Computed values

Within DFT (r2SCAN), a neutral Al vacancy (site 3 of 4) in In₂Al₄NP₅ (space group P1) (24-atom simulation cell) (remark: doubtful: the moment doesn't fit the electron count, so bands are partly filled on this k-mesh) is found to have a calculated E_LUMO − E_HOMO of 0.000 eV.
Within DFT (PBE), GeSb₂SeTe₃ (space group R3m) (remark: doubtful: the gap is so narrow that the bands may be crossed or inverted) is found to have a calculated bandgap of 0.12 eV.
Within DFT (PBE), a (010) slab of ordered Sn₀.₅Si₀.₅O₂ (space group Cmmm) (13.0 Å thick film) is found to have a surface energy γ of 1.05 J/m².
A neutral Ru vacancy in ZrRuO₄ (space group Cmmm) (24-atom simulation cell) was studied in DFT (PBEsol) (remark: doubtful: the moment doesn't fit the electron count, so bands are partly filled on this k-mesh), where its net spin magnetization integrated over the cell equals 0.755 μ_B and its max. atomic spin moment ms equals 1.268 μ_B.
A neutral Nb vacancy in TaNbO₅ (space group Pm) (28-atom simulation cell) was studied in optB88-vdW (remark: doubtful: the moment doesn't fit the electron count, so bands are partly filled on this k-mesh), where its calculated width of the largest electronic gap close to EF equals 1.586 eV and its calculated E_LUMO − E_HOMO equals 0.000 eV.
Within SevenNet-l3i5 (machine-learned potential), the (111) surface of L12 LaSn3 (space group Pm-3m) (11.1 Å film) is found to have a surface energy γ of 0.32 J/m².
Within DFT (PBEsol), a neutral O vacancy (next to 2 Si) in TiSi₂O₆ (space group C222) (36-atom simulation cell) is found to have a calculated width of the largest electronic gap close to EF of 3.673 eV and a calculated E_LUMO − E_HOMO of 3.673 eV.
Within WC, Ga₂CO (space group P3m1) is found to have a DOS near EF (about ±0.2 eV) of 0.121 states/eV per atom.
Within MACE-MPA-0 (machine-learned potential), MgCdZn2O4 (space group P3m1) is found to have a polycrystalline shear modulus in the Voigt-Reuss-Hill approximation of 30.65 GPa, a VRH Young's modulus of 84.04 GPa, an elastic stiffness constant C11 of 150.0 GPa, an elastic stiffness constant C12 of 85.45 GPa, an elastic stiffness constant C13 of 83.60 GPa and an elastic stiffness constant C33 of 172.8 GPa.
A two-dimensional (2D) nanosheet of CrPS₄ (space group C2/m) (1-layer) was studied in DFT-LDA, where its calculated bandgap equals 0.54 eV. In experiments on bulk CrPS4 (C2/m), the optical gap is 1.4 eV (optical absorption edge).
Within DFT (PBEsol), a (110) slab of W₂CoNi (space group Pmmm) (4.3 Å thick film) is found to have a surface energy γ of 2.81 J/m².
A (110) slab of TiSnSe₄ (space group Imma) (7.8 Å thick film) was studied in DFT (r2SCAN), where its conduction band minimum below the vacuum level equals 5.50 eV.
A (010) slab of ordered Sb₂Te₂.₅Se₀.₅ (space group Cm) (6.3 Å thick film) was studied in DFT (r2SCAN) (remark: doubtful: it includes the strain energy of another functional's geometry), where its surface energy γ equals 0.33 J/m².
Within SevenNet-0 (machine-learned potential), a (112̄0) slab of KCaCO₃F (space group P6̄m2) (10.3 Å thick film) is found to have a surface energy γ of 0.43 J/m².
Within hybrid DFT (HSE06), a film with its surfaces parallel to the (110) planes of HfVO₄ (~7 Å thick ({100} of the parent tetragonal lattice), outermost O replaced by Se) (remark: doubtful) is found to have a net magnetization of 0.24 μB/atom.
Within DFT (PBEsol), a (100) slab of Sr₂Bi (space group I4/mmm) (10.1 Å thick film) is found to have an E_vac − EF of 2.48 eV.
The (100) surface of AgAl (space group P2/m) (13.5 Å film) was studied in DFT (PBE), where its DOS near EF (about ±0.2 eV) equals 0.339 states/eV per atom.
A (010) slab of TcO₂ (space group P2₁/c) (4.8 Å thick film) was studied in revPBE, where its E_vac − EF equals 5.21 eV.
Within DFT (PBEsol), Ti₂TaVSi₈ (space group C222) is found to have a formation energy of -0.62 eV/atom.
alpha-Sn was studied in DFT-LDA, where its DOS near EF (about ±0.4 eV) equals 0.093 states/eV per atom.
TiWN (space group Cm) was studied in revTPSS, where its DOS near EF (about ±0.4 eV) equals 0.393 states/eV per atom.
An In atom occupying a Sn lattice site (3-fold site) in Sn₄As₃ (space group R3̄m) (1 in every 16 substituted) was studied in PW91 (remark: doubtful: the average over energy may be far from the value at the Fermi level itself, and can even change the other way), where its DOS near EF (about ±0.4 eV) equals 0.366 states/eV per atom.
Within DFT (PBEsol), a (100) slab of AuIn₄ (space group C2/m) (12.1 Å thick film) is found to have a surface energy γ of 0.53 J/m².
A (110) slab of beta-Y₂Si₂O₇ (16.1 Å thick film) was studied in DFT (PBEsol), where its surface energy γ equals 1.04 J/m².
ordered GaP₀.₅As₀.₅ (space group P3m1) was studied in HSE06@PBE, where its calculated bandgap equals 1.42 eV. As measured, GaP0.5As0.5 (alloy, F-43m) has a band gap of 2.0 eV (300 K).
A (0001) slab of Rb₃Bi (space group P6₃/mmc) (5.8 Å thick film) was studied in DFT-LDA (remark: doubtful), where its E_vac − EF equals 2.39 eV.
The (11-20) surface of Ag2In (space group R3m) (4.5 Å film) was studied in DFT (r2SCAN), where its calculated bandgap equals 0.00 eV.
A neutral interstitial H atom in FeN (space group I4̄m2) (+2.4% biaxial strain in the (001) plane, 32-atom supercell) was studied in DFT (PBEsol), where its maximum change in position of a host atom equals 0.985 Å.
Within DFT (PBE), InPbI3 (space group Cmcm) is found to have a calculated bandgap of 1.93 eV.
Within PET-OMAD-S (machine-learned potential), neutral Te on the Mo site (site 2 of 2) in ordered W₀.₅Mo₀.₅Te₂ (space group Pm) (vs. pure elements, 24 atoms/cell) (remark: doubtful: it includes the strain energy of another functional's geometry) is found to have a formation energy of 1.93 eV.
The (10-10) surface of Ti2CN (space group R-3m) (4.3 Å film) was studied in rev-vdW-DF2, where its DOS near EF (about ±0.2 eV) equals 0.784 states/eV per atom.
Within DFT (PBE), In₂GaAlAs₂N₂ (space group Pm) is found to have a mean shortest distance from N to any other atom of 1.910 Å and a mean shortest distance from As to any other atom of 2.474 Å.